Calculated properties

We ran hybrid DFT (HSE06) on InGaPSb [P21/m] and found that its theoretical bandgap is 0.0 eV.
When K2HgTe [Fm-3m] is calculated with PET-OMat-S+D3(BJ) (machine-learned potential), the atomic volume is 34 Å3/atom.
We ran vdW-DF3-opt1 on Sc3NbN4 [Cmmm] and found that its near-Fermi-level density of states (DOS, window half-width ≈ 0.2 eV) is 0.245 states/eV per atom.
We ran DFT (r2SCAN) on Mo2PtRh [Cmmm] and found that its formation energy from the elements is -0.2 eV atom⁻¹.
We ran hybrid DFT (HSE06) on LaZn2Al2 [P4/mmm] and found that its B0 is 76 GPa.
We ran hybrid DFT (HSE06) on Mo2CuRh [P4/mmm] (using the Mo2IrRh cell parameters) and found that its theoretical bandgap is 0.0 eV.
When alpha-CF4 [C2/c] (at 4 GPa) is calculated with PET-OMAD-S+D3(BJ) (machine-learned potential) (remark: without LO-TO splitting), the highest optical phonon frequency at Γ is 1274 1/cm.
When Ca3STe2 [I4/mmm] is calculated with DFT (LDA) (remark: doubtful), the effective mass of electrons is 0.33 m_0.
When FrRbKNaOBr2 [Imm2] is calculated with rMS-RPBEl, the effective mass of electrons is 0.39 m_0.
We ran WC on NbGa [Cmcm] and found that its near-Fermi-level density of states (DOS, window half-width ≈ 0.2 eV) is 0.271 states/eV per atom and its average vF is 4.421 10⁵ m/s.
When SrBe2P2 [P-3m1] is calculated with MS2, the hole eff. mass (directional harmonic avg.) is 0.315 m_0.
We ran hybrid DFT (HSE06) on GeSn2SiO8 [Cmm2] (using the HfSn2SiO8 cell parameters) and found that its theoretical minimum vertical band gap is 2.551 eV.
When MgCa2Pt2 [Immm] is calculated with PET-OMat-S (machine-learned potential), the formation energy from the elements is -0.9 eV atom⁻¹.
We ran DFT (r2SCAN) on Pt4SiGe3 [R3m] (using the Sn4SiGe3 cell parameters) (remark: doubtful: a control may not isolate what it is meant to, or may not be quite as described) and found that its average distance from each atom to its closest neighbor is 2.565 Å and its Pt-site bond length averaged over the 4 nearest neighbours is 2.608 Å.
We ran DFT (LDA) on BaBiO2I [Cmcm] (remark: doubtful: it includes the strain energy of another functional's geometry) and found that its formation energy from the elements is -2.1 eV atom⁻¹.
When TiNb3 [Fm-3m] is calculated with hybrid DFT (HSE06), the theoretical bandgap is 0.0 eV.
When VAg [Pmma] is calculated with hybrid DFT (HSE06), the near-Fermi-level density of states (DOS, window half-width ≈ 0.2 eV) is 0.648 states/eV per atom and the average vF is 3.507 10⁵ m/s.
When La2AuAg3 [Pmm2] is calculated with HSE03, the near-Fermi-level density of states (DOS, window half-width ≈ 0.4 eV) is 0.644 states/eV per atom.
When MgLiVO4 [Cmcm] (pressurized to 2.5 GPa) is calculated with hybrid DFT (HSE06) (remark: without LO-TO splitting), the highest optical phonon frequency at Γ is 954 1/cm.
When HfTaAsP [P-6m2] is calculated with DFT (PBEsol), the near-Fermi-level density of states (DOS, window half-width ≈ 0.2 eV) is 0.417 states/eV per atom, the arithmetic mean of the Voigt and Reuss shear moduli is 88.70 GPa, the E_Hill is 225.7 GPa, the C11 is 242.1 GPa, the C12 is 112.0 GPa and the C13 is 129.6 GPa.
We ran DFT (r2SCAN) on CuGeP2 [I-42d] (+2% isotropic strain within the (001) plane) and found that its (001) out-of-plane strain is -2.366 %.
We ran PET-MAD-S 1.6 (machine-learned potential) on GaAlN2 [Pmmn] (pressurized to 8 GPa) and found that its atomic volume is 9 Å3/atom.
We ran DFT (PBEsol) on Mg4GeSe5 [I4/m] (+0.5% isotropic strain within the (001) plane) and found that its total energy per atom referenced to zero strain is 0.479 meV per atom and its mean biaxial stress (tension positive) is 0.736 GPa.
We ran mTASK on ScZnAlO4 [R3m] (+2.4% [0001] uniaxial strain) and found that its theoretical minimum vertical band gap is 4.913 eV.
When RaS2 [C2/c] (+1.6% biaxial strain in the (001) plane) is calculated with hybrid DFT (HSE06), the theoretical bandgap is 2.9 eV.
We ran DFT (r2SCAN) on InAl6N7 [R3m] and found that its wavenumber of the lowest-lying optical phonon at the Brillouin zone centre (negative if imaginary) is 69.13 1/cm, its orientationally averaged electronic relative permittivity εr,∞ is 4.655 and its directionally averaged long-wavelength refractive index is 2.158.
When ScAgGa [P-6m2] is calculated with HISS, the C13 is 45.60 GPa, the C33 is 130.5 GPa, the C44 is 49.11 GPa, the Hill-averaged Poisson ratio is 0.245, the longitudinal sound velocity vl (polycrystalline) is 5.035 km s⁻¹ and the isotropic aggregate VS is 2.928 km s⁻¹.
When Co3Si [Pm-3m] is calculated with SCAN, the net spin moment is 1.1 μ_B/atom.
We ran DFT (PBEsol) on Hf2TiCN2 [I4/mmm] (on the lattice of Hf2ZrCN2) and found that its resistivity ρ at 300 K is 19 μΩ-cm.
When TiMnRu2 [P4/mmm] is calculated with DFT (r2SCAN) (remark: without LO-TO splitting), the highest optical phonon frequency at Γ is 278 1/cm.
When In2AlGaAs2Sb2 [Pm] is calculated with PET-OMat-S (machine-learned potential), the arithmetic mean of the Voigt and Reuss shear moduli is 25.82 GPa, the E_Hill is 65.50 GPa, the Hill-averaged Poisson ratio is 0.268, the calculated Vickers hardness (empirical relation) is 3.900 GPa, the longitudinal sound velocity vl (polycrystalline) is 4.027 km s⁻¹ and the isotropic aggregate VS is 2.267 km s⁻¹.
When AgCNS [C2/c] (at 16 GPa) is calculated with DFT (r2SCAN) (remark: without LO-TO splitting), the highest optical phonon frequency at Γ is 2231 1/cm. Measurements on AgCNS (C2/c) at ambient pressure find a highest zone-centre phonon of 2150 cm⁻¹ (powder, Raman).